Calculated properties

rhombohedral Pb$_2$SiC (space group R3m, No. 160); MACE-MPA-0 (machine-learned potential) (remark: doubtful: it relaxed to a cell whose proportions differ from the given one's by over 8%); volume 26 Å³/atom
Al (space group Fm-3m); r²SCAN; volume 16 Å³/atom [measured: volume 16.60 Å³/atom (diffraction)]
cristobalite-type germanium dioxide (space group P4$_1$2$_1$2, No. 92); SevenNet-l3i5 (machine-learned potential); volume 16 Å³/atom [measured: GeO2 (P42/mnm): volume 9.26 Å³/atom (diffraction)]
monoclinic Sr$_5$V$_2$BiO$_{10}$ (space group Cm, No. 8); PBE+U; volume 15 Å³/atom
hexagonal ordered W$_{0.5}$Mo$_{0.5}$Co$_3$ (space group P$\bar{6}$m2, No. 187), at 20 GPa; EAM (force field); volume 11 Å³/atom
trigonal Sn$_2$PtS$_4$Se$_2$ (space group P3m1, No. 156); LDA; volume 21 Å³/atom
monoclinic ordered Nb$_{0.5}$Ta$_{0.5}$S$_2$ (space group P2/m, No. 10), at 1 GPa; LDA; volume 17 Å³/atom
β-titanium, at 20 GPa; EAM (force field); volume 15 Å³/atom [measured: Ti (Im-3m) at ambient pressure: volume 17.68 Å³/atom (298 K, diffraction)]
cubic PbTiO3 (space group Pm-3m); PBEsol; volume 12 Å³/atom [measured: PbTiO3 (P4mm): volume 12.63 Å³/atom (diffraction)]
tetragonal PbSnSeTe (space group P4/mmm, No. 123), +1.5% biaxial strain in the (001) plane; SCAN; volume 32 Å³/atom
orthorhombic LiZrNbAg (space group Pmm2, No. 25), -1% biaxial strain in the (100) plane; PET-OMat-S (machine-learned potential); volume 18 Å³/atom
trigonal ordered AlSe$_{0.5}$S$_{0.5}$ (space group P3m1, No. 156); PBE+D3(BJ); volume 23 Å³/atom